{"formula": "ordered Bi2S1.5Te1.5", "case": "As atom occupying a S lattice site (As(S)) (3-fold site) in a sheet, 1/6 substitution", "xc": "DFT (r2SCAN)", "substitution energy E_sub [eV]": 1.62}
{"formula": "rhombohedral Hf2CO", "sg": "R-3m", "case": "neutral Hf vacancy defect (Vac(Hf)), periodic cell with 28 atoms", "xc": "DFT-PBEsol", "electronic DOS in a window of about ±0.4 eV centered on the Fermi energy [states/eV per atom]": 0.247}
{"formula": "orthorhombic Li3PS2Se2", "sg": "Fmm2", "case": "neutral antisite S on the Se sublattice (S(Se)), periodic cell with 32 atoms", "xc": "HSE06@PBE", "computed widest band gap in the vicinity of the Fermi level [eV]": 3.291, "computed energy gap between occupied and unoccupied states [eV]": 3.291}
{"formula": "cubic ordered AlAs0.25P0.75", "sg": "P-43m", "case": "neutral antisite Al on the P sublattice (Al(P)), pure-element reservoirs, 32-atom supercell", "xc": "DFT (r2SCAN)", "remark": "doubtful: it includes the strain energy of another functional's geometry", "formation energy [eV]": 4.52}
{"formula": "Cu3Pt", "sg": "Pm-3m", "case": "(111) surface, 4.2 Å film", "xc": "DFT-PBEsol", "surface energy γ [J/m^2]": 1.78}
{"formula": "tetragonal NaLaS2 (sodium lanthanum sulfide)", "sg": "I41/amd", "case": "(110) facet, film 4.1 angstroms in thickness", "xc": "DFT-PBEsol", "avg. NN distance rNN [Å]": 2.659, "slab thickness d between the centres of the outermost atoms [Å]": 1.996, "smallest interatomic separation [Å]": 2.653}
{"formula": "orthorhombic Fe2PtNi(110) surface", "sg": "Pmmm", "case": "film 8.5 angstroms in thickness", "xc": "DFT (LDA)", "work function φ [eV]": 5.12}
{"formula": "fcc nickel(111) surface", "case": "film 6.1 angstroms in thickness", "xc": "DFT (LDA)", "net spin moment [μB/atom]": 0.66}
{"formula": "TiSe2", "case": "Sb substituting for Ti in a sheet, under +3% of biaxial strain in its plane, 14.3% Sb", "xc": "WC", "electronic DOS in a window of about ±0.4 eV centered on the Fermi energy [states/eV per atom]": 0.242}
{"formula": "Ga2Se3", "sg": "R-3c", "case": "(10-11) surface, 8.0 Å film", "xc": "DFT-PBEsol", "ionisation energy [eV]": 5.77}
{"formula": "monoclinic VMoPt4", "sg": "C2/m", "xc": "MACE-MPA-0 (machine-learned potential)", "lowest zone-center optical phonon frequency (negative if imaginary) [1/cm]": 73.57}
{"formula": "SnGe", "sg": "Fmmm", "xc": "DFT-PBE", "electronic DOS in a window of about ±0.2 eV centered on the Fermi energy [states/eV per atom]": 0.382, "⟨vF⟩ [10⁵ m/s]": 9.080}
{"formula": "baddeleyite-type NbNO", "case": "Cl atom occupying an O lattice site (Cl(O)), 1/8 substitution", "xc": "revTPSS", "remark": "doubtful: it includes the strain energy of another functional's geometry", "substitution energy E_sub [eV]": 4.00}
{"formula": "rhombohedral NiO8ICl", "sg": "R3", "xc": "rVV10", "average electron effective mass [m_e]": 0.65}
{"formula": "monoclinic Hf2ZrSe6", "sg": "C2/m", "case": "two-dimensional structure, 1-layer", "xc": "PBE+D3(BJ)", "energy of cleavage [J/m^2]": 0.43}
{"formula": "rock-salt TaC", "sg": "Fm-3m", "case": "(001) surface, 13.4 Å film", "xc": "DFT-PBE", "electronic DOS in a window of about ±0.2 eV centered on the Fermi energy [states/eV per atom]": 0.277}
{"formula": "orthorhombic BaSi2 (barium disilicide)", "sg": "Pnma", "lab value": "formation enthalpy -140 kJ/mol (powder, Knudsen effusion vapour pressures)", "xc": "PBE+D4", "remark": "doubtful: it includes the strain energy of another functional's geometry", "formation energy from the elements [eV/atom]": -0.30}
{"formula": "rock salt sodium chloride(110) surface", "sg": "Fm-3m", "case": "film 7.9 angstroms in thickness", "lab value": "NaCl (Fm-3m): ionisation energy 8.54 eV (photoelectric threshold)", "xc": "WC", "ionisation energy [eV]": 6.31}
{"formula": "rhombohedral SrSnF4", "sg": "R-3m", "case": "H atom occupying a F lattice site (H(F)) (next to 3 Sn and 1 Sr), 1/16 substitution", "xc": "SevenNet-0 (machine-learned potential)", "substitution energy E_sub [eV]": 4.53}
{"formula": "monoclinic Si4GeCSn2", "sg": "Cm", "xc": "DFT-PBE", "remark": "doubtful: it includes the strain energy of another functional's geometry", "E_mix (ref. Si2GeSn and Si2CSn, both Cm) [meV/atom]": 6.562}
{"formula": "orthorhombic CoNi4Al3Si2", "sg": "Amm2", "xc": "DFT-PBEsol", "formation energy from the elements [eV/atom]": -0.62}
{"formula": "monoclinic LiAsSe2(010) surface", "sg": "Cc", "case": "film 13.5 angstroms in thickness", "xc": "DFT-PBEsol", "electron affinity [eV]": 4.62}
{"formula": "body-centered cubic tungsten", "xc": "DFT (r2SCAN)", "electronic DOS in a window of about ±0.2 eV centered on the Fermi energy [states/eV per atom]": 0.388, "⟨vF⟩ [10⁵ m/s]": 8.593}
{"formula": "monoclinic ordered Ge0.1875Si0.8125", "sg": "Cm", "case": "P atom occupying a Si lattice site (P(Si)) (site 7 of 13), x_P = 7.69%", "xc": "DFT-PBEsol", "lattice parameter a [Å]": 25.14, "lattice parameter b [Å]": 3.883, "length of lattice vector c [Å]": 6.685, "average nearest-neighbor distance at the 4-coordinate dopant site [Å]": 2.334, "change in average atomic volume [%]": -1.407}
{"formula": "rhombohedral LaAlO3", "sg": "R-3c", "case": "(11-20) surface, 10.8 Å film", "xc": "DFT-PBE", "avg. NN distance rNN [Å]": 1.985, "slab thickness d between the centres of the outermost atoms [Å]": 10.12, "smallest interatomic separation [Å]": 1.825}
{"formula": "monoclinic ordered Sb2Se0.5Te2.5", "sg": "C2/m", "xc": "PET-OMat-S (machine-learned potential)", "remark": "doubtful: it relaxed to a cell whose proportions differ from the given one's by over 8%; without LO-TO splitting", "maximum zone-center phonon frequency (no LO-TO splitting) [1/cm]": 177}
{"formula": "orthorhombic Zr3VO8(001) surface", "sg": "Immm", "case": "film 10.2 angstroms in thickness", "xc": "DFT-PBE", "work function φ [eV]": 4.63}
{"formula": "orthorhombic Zr3Cu2Pd2Si2", "sg": "Amm2", "xc": "DFT-PBE", "remark": "doubtful: it includes the strain energy of another functional's geometry", "E_mix (ref. Zr3Cu4Si2 and Zr3Pd4Si2, both P31m) [meV/atom]": -39.76}
{"formula": "Hf3ZrO8", "sg": "Amm2", "case": "Ta substituting for Hf (site 1 of 2), 1 in 6", "xc": "DFT (r2SCAN)", "lattice parameter a [Å]": 3.576, "lattice parameter b [Å]": 7.149, "length of lattice vector c [Å]": 10.32, "average nearest-neighbor distance at the 4-coordinate dopant site [Å]": 2.005, "change in average atomic volume [%]": -0.276}
{"formula": "rhombohedral MgPbO3", "sg": "R3c", "case": "Ag atom occupying a Mg lattice site (Ag(Mg)), x_Ag = 25%", "xc": "DFT-PBEsol", "lattice parameter a [Å]": 5.479, "length of lattice vector c [Å]": 14.50, "average nearest-neighbor distance at the 6-coordinate dopant site [Å]": 2.255, "change in average atomic volume [%]": 3.678}
{"formula": "trigonal NaCrS2 (sodium chromium disulfide)", "sg": "P-3m1", "case": "(11-20) facet, film 5.3 angstroms in thickness", "xc": "MACE-MPA-0 (machine-learned potential)", "surface energy γ [J/m^2]": 0.70}
{"formula": "monoclinic ordered Ta0.75Nb0.25N", "sg": "C2", "xc": "RPBE", "remark": "doubtful", "average electron effective mass [m_e]": 0.48}